First-principles data

## TmNi₃As₂ in C2/m
r2SCAN+rVV10 results
cell volume per atom: 14.2 Å³ per atom

## scandium zirconium nitride ScZr$_{5}$N$_{4}$ in C2/m
PBEsol results
calculated energy band gap: 0.00 eV

## (110) Mg$_{2}$GeO$_{4}$ surface in Imma
r²SCAN results
ionisation energy: 6.00 eV

## In3PS2 in Immm
r²SCAN results
density: 5.65 g/cm^3
energy above the lowest-energy combination of other phases: 117 meV per atom
E$_{coh}$ per atom: 3.22 eV per atom
total density of states (TDOS) at E$_{F}$: 0.25 per eV per atom

## Tl2HgSiTe4 in I-42m, (110) surface
r2SCAN+rVV10 results
ionisation energy: 4.51 eV

## beta-Bi$_{2}$Ti$_{4}$O$_{11}$, Cu replacing Bi
r2SCAN, against HSE06's band edges results
acceptor ionization energy: 0.43 eV
deepest defect level measured from the nearest band edge: 1.44 eV

## magnesium cadmium telluride Mg$_{2}$CdTe$_{3}$ in Cmc2$_{1}$
DD-RSH-CAM with spin-orbit coupling results
calculated energy by which the lowest direct gap exceeds the band gap with the DD-RSH-CAM functional: 0.00 eV

## silver aluminum tin selenide AgAlSnSe$_{4}$ in I$\bar{4}$, (101) surface plane
r2SCAN+rVV10 results
surface energy σ: 0.56 J/m²

## intermetallic BaNi$_{2}$Zn in Pmma
r²SCAN results
density: 6.56 g/cm^3
energy above the lowest-energy combination of other phases: 18 meV per atom
E$_{coh}$ per atom: 3.33 eV per atom
total density of states (TDOS) at E$_{F}$: 0.61 per eV per atom

## barium lutetium oxide Ba$_{3}$Lu$_{4}$O$_{9}$ in R32
r²SCAN results
cell volume per atom: 16.2 Å³ per atom
experiment: Ba3Lu4O9 (R3): volume = 16.24 Å³/atom (diffraction)

## intermetallic Sc$_{2}$Rh$_{3}$Ga in P$\bar{3}$m1
r²SCAN results
average energy of a set of vacancies: 1.51 eV

## Ga3AlP4 in P-43m, Zn on Al's site
a hydrogen-like model (on r2SCAN's band mass) results
remark: a hydrogen-like estimate
acceptor ionization energy: 0.08 eV
deepest defect level measured from the nearest band edge: 0.08 eV

## Pb$_{2}$AsTe$_{4}$ in C2/m
r2SCAN+rVV10 results
magnetic moment: 0.00 μ_B/atom

## (100) Ta$_{4}$C$_{3}$N surface in Pm$\bar{3}$m
r²SCAN results
E$_{ads}$(H) from r2SCAN: -0.35 eV
E$_{ads}$(N) from r2SCAN: -0.32 eV
r2SCAN adsorption energy of H relative to that of N: -0.02 eV

## GeF$_{4}$ in I$\bar{4}$3m
optB86b-vdW results
magnetic moment: 0.00 μ_B/atom

## (211) intermetallic GaAlBi$_{2}$ surface in I$\bar{4}$2d
r2SCAN+rVV10 results
surface energy σ: 0.59 J/m²